compound & symmetry & case & functional & remark & result & expt. \\
\hline
MoSSe & - & Cl-on-Se substitution in a sheet, 8.33% Cl doping & GGA-PBEsol & doubtful & vacuum work function 3.91 eV & - \\
(1 1 0) orthorhombic W2Mo surface & Cmme & t_film = 5.1 Å & r²SCAN & doubtful: it includes the strain energy of another functional's geometry & specific surface energy 3.47 J/m² & - \\
(0 0 1) C49 hafnium disilicide surface & - & t_film = 9.1 Å & GGA-PBEsol & - & specific surface energy 1.72 J/m² & - \\
Mn3PdTe4 & C2/m & Li substituting for Mn (next to 2 Mn and 6 Te), 1 in 12 & GGA-PBE & - & lattice constant a 14.16 angstrom; b-axis lattice constant 4.156 angstrom; unit-cell edge length c 7.169 angstrom; average distance from the dopant site to its 8 nearest neighbors 2.919 angstrom; change in average atomic volume -0.046 % & - \\
orthorhombic Sb2Se3 (antimony selenide) & Pnma & 2D slab, 2-layer & r2SCAN+D4 & - & valence band maximum below the vacuum level 5.13 eV & Sb2Se3 (orthorhombic, Pbnm setting, Pnma): ionisation energy = 5.13 eV ((100) face, XPS valence band edge and secondary electron cut-off) \\
tetragonal SrFe2As2 (Sr-122) & I4/mmm & (1 0 1) surface, t_film = 7.5 Å & r²SCAN & doubtful: it includes the strain energy of another functional's geometry & specific surface energy 1.32 J/m² & - \\
rhombohedral Al2PAs & R3m & neutral antisite P on the As sublattice, 52-atom simulation cell, with respect to the elemental phases & GGA-PBE & - & defect formation energy -0.31 eV & - \\
(0 0 1) rock salt tin selenide surface & Fm-3m & t_film = 8.9 Å & HSE & doubtful: the step to a band edge, which was taken from another method's bands, may not hold here & electron affinity χ 3.60 eV & SnSe (orthorhombic (GeS-type, Pnma)): electron affinity = 4.03 eV ((100) face, photoemission plus optical absorption) \\
(0 0 1) monoclinic zirconia surface & - & t_film = 8.0 Å & DFT-LDA & - & electron affinity χ 3.66 eV & ZrO2 (phase not stated): electron affinity = 2.4 eV \\
WMoS4 & - & In-on-Mo substitution in a sheet, in-plane strain εxx = εyy = +1%, 25% In & GGA-PBE & - & electron affinity χ 5.46 eV & - \\
(0 1 0) orthorhombic PtNiSi2 surface & Pmc2_1 & t_film = 11.7 Å & GGA-PBE & - & specific surface energy 1.96 J/m² & - \\
tetragonal tungsten disilicide & - & neutral H interstitial defect, in-plane strain: +1% biaxial, plane: (001), cell size: 27 atoms, μ_W at the W-rich limit & GGA-PBE & - & defect formation energy 1.50 eV & - \\